PET-OMat-S (machine-learned potential) run on TaAl in P4/mmm finished: VRH shear modulus G = 53.29 GPa, E_VRH = 143.2 GPa, second-order elastic constant C11 = 333.4 GPa, second-order elastic constant C12 = 19.18 GPa, second-order elastic constant C13 = 108.5 GPa, second-order elastic constant C33 = 236.4 GPa
DFT-PBE run on ordered Cd0.5Hg0.5S in Pmn21 finished: VRH shear modulus G = 16.40 GPa, E_VRH = 44.48 GPa, ν_H = 0.356, longitudinal sound velocity v_l (polycrystalline) = 3.524 km/s, aggregate shear-wave velocity V_S = 1.665 km/s
PET-MAD-S 1.6+D3(BJ) (machine-learned potential) run on ordered GaTe0.25Se0.25S0.5 in P3m1 finished: VRH shear modulus G = 18.67 GPa, E_VRH = 46.70 GPa, second-order elastic constant C11 = 96.24 GPa, second-order elastic constant C12 = 26.21 GPa, second-order elastic constant C13 = 11.98 GPa, second-order elastic constant C33 = 32.18 GPa
MACE-MPA-0 (machine-learned potential) run on Mo3Hf2N5 in I4/mmm finished: VRH shear modulus G = 94.09 GPa, E_VRH = 255.0 GPa, second-order elastic constant C11 = 443.5 GPa, second-order elastic constant C12 = 295.5 GPa, second-order elastic constant C13 = 173.9 GPa, second-order elastic constant C33 = 471.3 GPa
rVV10 run on sanmartinite (zinc tungstate) finished: VRH shear modulus G = 48.65 GPa, E_VRH = 131.3 GPa, ν_H = 0.350, longitudinal sound velocity v_l (polycrystalline) = 5.260 km/s, aggregate shear-wave velocity V_S = 2.530 km/s
PET-MAD-S 1.6 (machine-learned potential) run on Zn5Se2Te3 in R3m finished: VRH shear modulus G = 26.58 GPa, E_VRH = 68.02 GPa, second-order elastic constant C11 = 91.10 GPa, second-order elastic constant C12 = 33.19 GPa, second-order elastic constant C13 = 28.26 GPa, second-order elastic constant C33 = 100.9 GPa
r²SCAN+rVV10 run on thortveitite-type yttrium pyrosilicate finished: VRH shear modulus G = 61.43 GPa, E_VRH = 162.1 GPa, E − E(P21/m) = -3.43 meV per atom, ν_H = 0.319, longitudinal sound velocity v_l (polycrystalline) = 7.571 km/s [expt.: shear modulus 65 GPa, Young's modulus 188 GPa (beta (type C), ceramic, 300 K, nanoindentation), Poisson's ratio 0.32]
Stillinger-Weber (force field) run on Zn5CdS3Se3 in Cm finished: VRH shear modulus G = 35.32 GPa, E_VRH = 92.38 GPa, ν_H = 0.308, longitudinal sound velocity v_l (polycrystalline) = 5.134 km/s, aggregate shear-wave velocity V_S = 2.706 km/s, Θ_D (elastic) = 320.7 K
optB88-vdW run on galena (lead(II) sulfide) finished: VRH shear modulus G = 30.35 GPa, E_VRH = 76.21 GPa, second-order elastic constant C11 = 123.5 GPa, second-order elastic constant C12 = 16.21 GPa, second-order elastic constant C44 = 20.32 GPa [expt.: shear modulus 32.6 GPa (galena), Young's modulus 71.5 GPa (galena), C11 127 GPa (rock salt, 300 K), C12 29.8 GPa (300 K), C44 23 GPa (300 K)]
PET-OMat-S (machine-learned potential) run on GaIn2As2P5 in R3m finished: VRH shear modulus G = 20.51 GPa, E_VRH = 54.61 GPa, second-order elastic constant C11 = 94.10 GPa, second-order elastic constant C12 = 66.56 GPa, second-order elastic constant C13 = 21.60 GPa, second-order elastic constant C33 = 87.76 GPa
PBEsol+D3 run on Zn3SeTe2 in I-4m2 finished: VRH shear modulus G = 25.26 GPa, E_VRH = 66.36 GPa, second-order elastic constant C11 = 100.4 GPa, second-order elastic constant C12 = 30.09 GPa, second-order elastic constant C13 = 48.93 GPa
MACE-MPA-0 (machine-learned potential) run on NiCoIrSi6 in I4mm finished: VRH shear modulus G = 48.65 GPa, E_VRH = 133.6 GPa, second-order elastic constant C11 = 244.6 GPa, second-order elastic constant C12 = 112.8 GPa, second-order elastic constant C13 = 160.4 GPa, second-order elastic constant C33 = 232.6 GPa